DFT results

When Ca1 Cu2 Ga3 (P6/mmm, hexagonal) is calculated with HSE03, the computed E_g is 0.00 eV.

We ran SCAN on Al1 Hf1 Ni1 Ru1 (F-43m, cubic) and found that its cell volume per atom is 14.2 Å³ per atom.

We ran r2SCAN meta-GGA on Pb4Zn2S3Se3 (P3m1) and found that its hole effective mass (harmonic mean over directions) is 0.465 m₀.

We ran DFT (PBEsol) on K2BeGeTe4 (I-4) (remark: without LO-TO splitting) and found that its highest-frequency Γ mode without LO–TO splitting is 461 1/cm.

We ran BEEF-vdW on Cd2 Lu1 (P6/mmm, hexagonal) and found that its ΔH_f is -0.21 eV per atom.

We ran AM05 on ZrTiNb2N2 (Pm) and found that its density of states within about 0.2 eV of the Fermi energy is 0.420 states/eV per atom.

We ran PET-OMat-S (machine-learned potential) on Ni1 Si1 Ti1 (P63mc, hexagonal) and found that its cell volume per atom is 13.5 Å³ per atom. Measurements on Ni1 Si1 Ti1 (Pnma) find a volume of 13.19 Å³/atom (diffraction).

We ran HSE06 hybrid DFT on C1 Cu1 S2 V2 (P3m1, trigonal) and found that its computed E_g is 0.00 eV.

We ran HSE06 hybrid DFT on C1 N2 Ni1 (R-3m, rhombohedral) and found that its ΔH_f is -0.08 eV per atom.

We ran HSE06 hybrid DFT on Pb2 Se3 Sn2 Te1 (Cm, monoclinic) and found that its average distance from Se to its 6 nearest neighbors is 3.082 Å.

When gamma-MoC (+2% biaxial strain parallel to (0001)) is calculated with r2SCAN meta-GGA, the computed E_g is 0.00 eV. When unstrained MoC (NaCl type, Fm-3m) is measured, the band gap is 0 eV (a metal, no gap).

We ran DFT (PBEsol) on In2 Nb1 O8 Ta1 (P2, monoclinic) and found that its mean clamped-ion dielectric constant is 5.149 and its long-wavelength index of refraction (isotropic average) is 2.269.

We ran r2SCAN+SOC on Al2 Lu1 Y1 (P4/mmm, tetragonal) and found that its cell volume per atom is 22.3 Å³ per atom.

When Al4 N2 P1 Sb1 (Cm, monoclinic) is calculated with HSE06 hybrid DFT, the cell volume per atom is 15.4 Å³ per atom.

We ran r2SCAN meta-GGA on SrSnP2O8 (C2/m) and found that its cell volume per atom is 13.3 Å³ per atom. As measured, SrSnP2O8 (C2/c) has a volume of 13.23 Å³/atom (293 K, diffraction).

When Be1 Cd1 Se2 (Cm, monoclinic) (-2.25% biaxial strain parallel to (010)) is calculated with PET-OMat-S (machine-learned potential), the cell volume per atom is 22.2 Å³ per atom.